Simulation summary

At the PBEsol level, BaSi2 (P63/mmc) shows a mean linear thermal expansion at 300 K in the full quasi-harmonic approximation by PBEsol of 12.1 10⁻⁶/K and a share of the other modes' expansion at 300 K that stiffening modes cancel, by PBEsol of 0.0 %. In the lab, BaSi2 (Pnma) shows a linear thermal expansion coefficient of 8.2 10⁻⁶/K (293 to 923 K).
At the PBEsol level, MAX-phase AlCr2C shows a mean linear thermal expansion at 300 K in the full quasi-harmonic approximation by PBEsol of 7.6 10⁻⁶/K and a share of the other modes' expansion at 300 K that stiffening modes cancel, by PBEsol of 0.0 %. In experiments on it, the linear thermal expansion coefficient is 13.3 10⁻⁶/K (211 MAX phase, polycrystal, dilatometry).
At the PBEsol level, Ni2Fe3B4 (Immm) shows a mean linear thermal expansion at 300 K in the full quasi-harmonic approximation by PBEsol of 7.3 10⁻⁶/K and a share of the other modes' expansion at 300 K that stiffening modes cancel, by PBEsol of 2 %.
According to PBEsol, fully quasi-harmonic, OsTh2Ge2 (C2/m) has a mean linear thermal expansion at 300 K in the full quasi-harmonic approximation by PBEsol of 11.5 10⁻⁶/K.
At the PBEsol, fully quasi-harmonic level, InGe3Si6 (I-4m2) shows a mean linear thermal expansion at 300 K in the full quasi-harmonic approximation by PBEsol of 3.0 10⁻⁶/K.
At the PBEsol, fully quasi-harmonic level, YThSbP (R3m) shows a mean linear thermal expansion at 300 K in the full quasi-harmonic approximation by PBEsol of 8.5 10⁻⁶/K.
According to PBEsol, fully quasi-harmonic, L21 GaNi2Sc has a mean linear thermal expansion at 300 K in the full quasi-harmonic approximation by PBEsol of 15.6 10⁻⁶/K.
According to PBEsol, fully quasi-harmonic, Zr2CS MAX phase has a mean linear thermal expansion at 300 K in the full quasi-harmonic approximation by PBEsol of 6.5 10⁻⁶/K. As measured, it has a linear thermal expansion coefficient of 8.8 10⁻⁶/K (polycrystal, 298 to 2273 K).
According to PBEsol, sulvanite-type Cu3TaS4 (P-43m) has a mean linear thermal expansion at 300 K in the full quasi-harmonic approximation by PBEsol of 13.2 10⁻⁶/K and a share of the other modes' expansion at 300 K that stiffening modes cancel, by PBEsol of 6 %.
According to PBEsol, KPd2Si2 (I4/mmm) has a mean linear thermal expansion at 300 K in the full quasi-harmonic approximation by PBEsol of 24.7 10⁻⁶/K and a share of the other modes' expansion at 300 K that stiffening modes cancel, by PBEsol of 0.0 %.
According to PBEsol, fully quasi-harmonic, YbH2 (P-62m) has a mean linear thermal expansion at 300 K in the full quasi-harmonic approximation by PBEsol of 13.8 10⁻⁶/K.
At the PBEsol level, Cu2HfSi2 (I4/mmm) shows a mean linear thermal expansion at 300 K in the full quasi-harmonic approximation by PBEsol of 11.7 10⁻⁶/K and a share of the other modes' expansion at 300 K that stiffening modes cancel, by PBEsol of 0.0 %.
According to PBEsol, fully quasi-harmonic, TmSm (Fd-3m) has a mean linear thermal expansion at 300 K in the full quasi-harmonic approximation by PBEsol of 11.1 10⁻⁶/K.
At the PBEsol, fully quasi-harmonic level, WAlErO6 (P312) shows a mean linear thermal expansion at 300 K in the full quasi-harmonic approximation by PBEsol of 4.9 10⁻⁶/K.
At the PBEsol, fully quasi-harmonic level, Rh3Nb (Pm-3m) shows a mean linear thermal expansion at 300 K in the full quasi-harmonic approximation by PBEsol of 7.9 10⁻⁶/K.
According to PBEsol, fully quasi-harmonic, orthorhombic NiGe has a mean linear thermal expansion at 300 K in the full quasi-harmonic approximation by PBEsol of 12.6 10⁻⁶/K.
At the PBEsol level, MoAl5 (P6322) shows a mean linear thermal expansion at 300 K in the full quasi-harmonic approximation by PBEsol of 11.2 10⁻⁶/K and a share of the other modes' expansion at 300 K that stiffening modes cancel, by PBEsol of 0.0 %.
According to PBEsol, fully quasi-harmonic, Ru2PmP2 (I4/mmm) has a mean linear thermal expansion at 300 K in the full quasi-harmonic approximation by PBEsol of 10.1 10⁻⁶/K.
According to PBEsol, InDy3N (Pm-3m) has a mean linear thermal expansion at 300 K in the full quasi-harmonic approximation by PBEsol of 8.9 10⁻⁶/K and a share of the positive part of the expansion at 300 K that modes with a negative Grüneisen parameter cancel, by PBEsol of 0.0 %.
According to PBEsol, CoTi2S4 (Fd-3m) has a mean linear thermal expansion at 300 K in the full quasi-harmonic approximation by PBEsol of 7.5 10⁻⁶/K and a share of the other modes' expansion at 300 K that stiffening modes cancel, by PBEsol of 10 %.
According to PBEsol, ZnCdAgHo (F-43m) has a mean linear thermal expansion at 300 K in the full quasi-harmonic approximation by PBEsol of 19.2 10⁻⁶/K, a share of the other modes' expansion at 300 K that stiffening modes cancel, by PBEsol of 0.0 % and a mismatch with 21 × 10⁻⁶/K of the mean linear thermal expansion at 300 K by PBEsol of 3.8 10⁻⁶/K.
At the PBEsol level, Sc2Pd6H (P4/mmm) shows a mean linear thermal expansion at 300 K in the full quasi-harmonic approximation by PBEsol of 14.4 10⁻⁶/K.
At the PBEsol, fully quasi-harmonic level, cherepanovite (RhAs) shows a mean linear thermal expansion at 300 K in the full quasi-harmonic approximation by PBEsol of 10.9 10⁻⁶/K.
According to PBEsol, BeB2C2 (P63/mmc) has a mean linear thermal expansion at 300 K in the full quasi-harmonic approximation by PBEsol of 3.6 10⁻⁶/K and a share of the other modes' expansion at 300 K that stiffening modes cancel, by PBEsol of 2 %.
At the PBEsol, fully quasi-harmonic level, Sm2SbN (P4/nmm) shows a mean linear thermal expansion at 300 K in the full quasi-harmonic approximation by PBEsol of 9.8 10⁻⁶/K.
According to PBEsol, fully quasi-harmonic, TaCaN2 (R-3m) has a mean linear thermal expansion at 300 K in the full quasi-harmonic approximation by PBEsol of 9.1 10⁻⁶/K.
According to PBEsol, fully quasi-harmonic, Sn2CoZr6 (P-62m) has a mean linear thermal expansion at 300 K in the full quasi-harmonic approximation by PBEsol of 8.9 10⁻⁶/K.
At the PBEsol, fully quasi-harmonic level, omega-Zr (P6/mmm) shows a mean linear thermal expansion at 300 K in the full quasi-harmonic approximation by PBEsol of 7.4 10⁻⁶/K. When Zr (P63/mmc) is measured, the linear thermal expansion coefficient is 5.7 10⁻⁶/K (polycrystal, 298 K, CRC Handbook value).
According to PBEsol, fully quasi-harmonic, RhTe2 (Pnnm) has a mean linear thermal expansion at 300 K in the full quasi-harmonic approximation by PBEsol of 7.3 10⁻⁶/K.
At the PBEsol level, PdLaGe (Pnma) shows a mean linear thermal expansion at 300 K in the full quasi-harmonic approximation by PBEsol of 17.6 10⁻⁶/K and a share of the other modes' expansion at 300 K that stiffening modes cancel, by PBEsol of 0.0 %.
According to PBEsol, Ni3B (Pnma) has a mean linear thermal expansion at 300 K in the full quasi-harmonic approximation by PBEsol of 10.0 10⁻⁶/K and a share of the positive part of the expansion at 300 K that modes with a negative Grüneisen parameter cancel, by PBEsol of 0.0 %.
According to PBEsol, Ga3Er (Pm-3m) has a mean linear thermal expansion at 300 K in the full quasi-harmonic approximation by PBEsol of 19.6 10⁻⁶/K, a share of the other modes' expansion at 300 K that stiffening modes cancel, by PBEsol of 0.0 % and a mismatch with 21 × 10⁻⁶/K of the mean linear thermal expansion at 300 K by PBEsol of 3.2 10⁻⁶/K.